Computed values

| crystal | space group | method | remark | result | expt. |
|---|---|---|---|---|---|
| cubic yttrium oxide | Ia-3 | r2SCAN+D3 | - | volume 14.8 Å³ per atom | volume 15.07 Å³/atom (298 K, diffraction) |
| skutterudite CoAs3 | Im-3 | DFT-PBEsol | - | volume 16.9 Å³ per atom | volume 17.20 Å³/atom (diffraction) |
| olivine lithium nickel phosphate | - | revPBE+D3 | D3 may have made this false | spin moment of Ni 1.56 μB | ordered moment 2.2 μB (olivine, for Ni) |
| zircon-type terbium phosphate | - | HSE06+D3 | 4f levels left out | calculated least direct gap 8.14 eV | - |